First-principles data

| Compound | Space group | Case | Theory | Result | observed |
|---|---|---|---|---|---|
| RbBr | Fm-3m | on the lattice of KBr | PBE+D3(BJ)+SOC | calculated band gap 4.36 eV | unstrained RbBr (NaCl structure, Fm-3m): band gap 7.2 eV |
| Zr3GeO8 | Pmmm | - | PBEsol | electron effective mass 0.33 m_e | - |
| YScAlN3 | Imm2 | - | PBEsol | hole mass (harmonic mean over directions) 0.414 m_e | - |
| Mo₃TiCN₃ | No. 156 | - | r2SCAN | formation energy -0.78 eV/atom | - |
| GaN | No. 194 | - | LDA | volume 15.3 Å³/atom | GaN (P63mc): volume 11.52 Å³/atom (diffraction) |
| L11 CuPt | - | +0.5% biaxial strain parallel to (0001) | r2SCAN | lattice constant a 2.738 Å; lattice constant c 12.69 Å; density 15.64 g/cm³; mean distance to the nearest neighbour 2.641 Å; shortest distance from Cu to its first shell of neighbours 2.641 Å; longest distance from Cu to its first shell of neighbours 2.738 Å | unstrained CuPt (hongshiite, R-3m): density 15.63 g/cm³; unstrained CuPt (L1_1 (rhombohedral, ordered), R-3m): a = 2.7, c = 12.9 Å |
| SnZrHfO₆ | No. 156 | P = 15 GPa | r2SCAN+rVV10 | electron effective mass 0.80 m_e | - |
| LaTiAl2O6 | R32 | on the lattice of LaYAl2O6 | r2SCAN | density of states within about 0.2 eV of the Fermi level 0.277 states/eV per atom; spin polarisation near the Fermi level 100 %; largest spin moment on one atom 0.783 μB | - |
| beta-cristobalite SiO₂ | No. 122 | +1.5% biaxial strain parallel to (001) | non-SCC DFTB (tight binding) | energy relative to the unstrained cell 0.780 meV/atom; mean in-plane stress, positive in tension 0.596 GPa | - |
| ordered PbHf₀.₅Ti₀.₅O₃ | No. 99 | - | SevenNet-0 (machine-learned potential) | lowest optical phonon at the zone centre (negative if imaginary) 35.83 cm⁻¹ | - |
| InTlNa₂ | No. 216 | - | PET-OMat-S (machine-learned potential) | formation energy -0.13 eV/atom | - |
| Al2PAs | P3m1 | -0.8% uniaxial strain along [0001] | PBEsol | energy relative to the unstrained cell 0.633 meV/atom; uniaxial stress, positive in tension -1.137 GPa | - |
| Y3TlZnP4 | P-43m | at 1 GPa | r2SCAN | calculated smallest direct gap 2.004 eV | - |
| fcc Ti | - | - | PBEsol | volume 16.8 Å³/atom | Ti (P63/mmc): volume 17.66 Å³/atom (diffraction) |
| CdGePAs | No. 160 | - | PBEsol | volume 24.2 Å³/atom | - |
| Fe3GaC | Pm-3m | spins ferromagnetic | PBEsol | formation energy -0.14 eV/atom | - |